| compound | space group | theory | remark | result | measured |
|---|---|---|---|---|---|
| Sn3MnAg8Te4S8 | #42 | r²SCAN+rVV10 | the magnetic order is undecided | maximum local magnetic moment 3.41 μB; volume magnetization μ_0M 0.06 T; magnitude of the spin polarization at the Fermi level 91 %; magnetic energy difference ΔE = E_other − E_FM (lowest-energy other order) -1 meV per magnetic atom | - |
| UNiSr2O6 | #14 | r²SCAN+U | the magnetic order is undecided | maximum local magnetic moment 1.69 μB; volume magnetization μ_0M 0.00 T; magnetic energy difference ΔE = E_other − E_FM (lowest-energy other order) 0.0 meV per magnetic atom | - |
| Ca23GaZr4O32 | Cm | r²SCAN0 | the magnetic order is undecided | maximum local magnetic moment 0.16 μB; volume magnetization μ_0M 0.01 T | - |
| VMgO3 | #63 | HSE06 | the magnetic order is undecided | maximum local magnetic moment 0.71 μB; volume magnetization μ_0M 0.00 T; magnetic energy difference ΔE = E_other − E_FM (lowest-energy other order) -1 meV per magnetic atom | - |
| CoBa3O5 | #140 | HSE06 | the magnetic order is undecided | maximum local magnetic moment 3.04 μB; volume magnetization μ_0M 0.00 T; magnetic energy difference ΔE = E_other − E_FM (lowest-energy other order) 0.0 meV per magnetic atom | - |
| V3Ti3C | #227 | r²SCAN | - | maximum local magnetic moment 0.85 μB; volume magnetization μ_0M 0.08 T; magnitude of the spin polarization at the Fermi level 11 %; magnetic energy difference ΔE = E_other − E_FM (lowest-energy other order) 23 meV per magnetic atom | - |
| Fe3Mn | #123 | r²SCAN | - | maximum local magnetic moment 3.18 μB; volume magnetization μ_0M 0.00 T; magnitude of the spin polarization at the Fermi level 0.00 %; magnetic energy difference ΔE = E_other − E_FM (lowest-energy other order) -42 meV per magnetic atom | - |
| Mn2CuF9 | #164 | r²SCAN | - | maximum local magnetic moment 2.91 μB; volume magnetization μ_0M 0.43 T; magnitude of the spin polarization at the Fermi level 100 %; magnetic energy difference ΔE = E_other − E_FM (lowest-energy other order) 31 meV per magnetic atom | - |
| Ni2Te4I | #12 | r²SCAN+rVV10 | the magnetic order is undecided | maximum local magnetic moment 0.59 μB; volume magnetization μ_0M 0.05 T; magnitude of the spin polarization at the Fermi level 43 %; magnetic energy difference ΔE = E_other − E_FM (lowest-energy other order) 0.0 meV per magnetic atom | - |
| Pb5Co3Si | #12 | r²SCAN | - | maximum local magnetic moment 1.13 μB; volume magnetization μ_0M 0.12 T; magnitude of the spin polarization at the Fermi level 85 %; magnetic energy difference ΔE = E_other − E_FM (lowest-energy other order) 31 meV per magnetic atom | - |
| chromium(II,III) fluoride | #15 | r²SCAN+rVV10 | - | maximum local magnetic moment 3.02 μB; volume magnetization μ_0M 0.00 T; magnetic energy difference ΔE = E_other − E_FM (lowest-energy other order) -10 meV per magnetic atom | ordered moment 2.66 μB (for Cr, 2 K, neutron powder diffraction) |
| FeScC2 | #129 | r²SCAN | - | maximum local magnetic moment 2.13 μB; volume magnetization μ_0M 0.00 T; magnitude of the spin polarization at the Fermi level 0.00 %; magnetic energy difference ΔE = E_other − E_FM (lowest-energy other order) -72 meV per magnetic atom | - |
| ReCeCaH6 | #216 | r²SCAN | the magnetic order is undecided | maximum local magnetic moment 0.96 μB; volume magnetization μ_0M 0.12 T; magnetic energy difference ΔE = E_other − E_FM (lowest-energy other order) 1 meV per magnetic atom | - |
| Ru8RhSr7F48 | #1 | r²SCAN | the magnetic order is undecided | maximum local magnetic moment 2.17 μB; volume magnetization μ_0M 0.10 T; magnetic energy difference ΔE = E_other − E_FM (lowest-energy other order) -1 meV per magnetic atom | - |
| Co3Fe2Ge | #164 | r²SCAN | - | maximum local magnetic moment 3.13 μB; volume magnetization μ_0M 1.84 T; magnitude of the spin polarization at the Fermi level 69 %; magnetic energy difference ΔE = E_other − E_FM (lowest-energy other order) 99 meV per magnetic atom | - |
| Y6Bi17TcO36 | P1 | HSEsol | the magnetic order is undecided | maximum local magnetic moment 2.17 μB; volume magnetization μ_0M 0.05 T | - |